Calculated properties

| formula | symmetry | case | measured | functional | calculated energy band gap [eV] |
|---|---|---|---|---|---|
| tetragonal CdGaInSe4 | I-4 | - | - | HSE06@PBE | 1.81 |
| tetragonal ordered HfSn0.5Si0.5O4 | I-4m2 | - | - | PBE0 | 6.06 |
| orthorhombic stannous oxide | Pmn21 | sheet, 2-layer-thick film | SnO (P4/nmm): optical gap 4.2 eV (nanostructure, 1 layer, electron energy-loss onset) | HSE06+D3(BJ)-ATM | 2.81 |
| (110)-oriented zinc-blende Si0.5Ge0.5 surface | F-43m | 5.9 Å layer with hydrogen surface passivation | Si0.5Ge0.5 (alloy, amorphous): optical gap 1.45 eV (film, hydrogenated a-Si,Ge:H, about 50 at.% Ge, glow discharge, Tauc plot) | HSE06@PBE | 2.17 |
| (11-20)-oriented trigonal Al3CuIr surface | P3m1 | 8.4 Å thin film | - | LDA | 0.00 |
| GeSi3 | C2/m | (100) surface, 19.0 Å film, hydrogen-capped | - | HSE06@PBE | 1.35 |
| (11-20)-oriented hexagonal AgAl2CuO4 surface | P-6m2 | 5.8 Å thin film | - | vdW-DF-cx | 1.17 |
| (11-20)-oriented trigonal AlAsIn2P2 surface | P3m1 | 4.1 Å thin film | - | HSEsol | 2.50 |